Simulation summary

Q: What does r2SCAN give for CoRuGa2 (space group Fm-3m)?
A: The shear modulus is 97 GPa and the Young's modulus is 247 GPa.

Task: estimate the r2SCAN+U result for MnTi2O6 (space group P42/mnm).
Answer: shear modulus 121 GPa and Young's modulus 310 GPa

Experimentally, ZnFe2O4 (Fd-3m) has a shear modulus of 62.5 GPa (single crystal, Hill average of ultrasonic elastic constants of Watanabe et al.).
Task: estimate the r2SCAN+U result for ZFO (ZnFe2O4) (space group P21/m).
Answer: shear modulus 30 GPa and Young's modulus 82 GPa

Q: What does r2SCAN give for Ti4SiN2 (space group Cmcm)?
A: The shear modulus is 118 GPa and the Young's modulus is 298 GPa.

Task: estimate the r2SCAN result for Ti3Au2C2 (space group R-3m).
Answer: shear modulus 77 GPa and Young's modulus 200 GPa

Q: What does r2SCAN+U give for Lu7MgW4O24 (space group P1)?
A: The shear modulus is 79 GPa and the Young's modulus is 204 GPa.

Q: What does r2SCAN+rVV10 give for Sc3SbTe3 (space group P2/m)?
A: The shear modulus is 32 GPa and the Young's modulus is 77 GPa.

Task: estimate the r2SCAN result for Th2Hf3 (space group Cmcm).
Answer: shear modulus 34 GPa and Young's modulus 88 GPa

Q: What does r2SCAN+U give for vanadium(II) phosphate (V3(PO4)2) (space group P4332)?
A: The shear modulus is 91 GPa and the Young's modulus is 227 GPa.

Task: estimate the r2SCAN+rVV10 result for Y7Ge6Se20 (space group P2/m).
Answer: shear modulus 14 GPa and Young's modulus 37 GPa

Task: estimate the r2SCAN result for ScPt4In (space group Amm2).
Answer: shear modulus 73 GPa and Young's modulus 195 GPa

Task: estimate the r2SCAN+rVV10 result for Ca3MoO6 (space group P21/c).
Answer: shear modulus 69 GPa and Young's modulus 176 GPa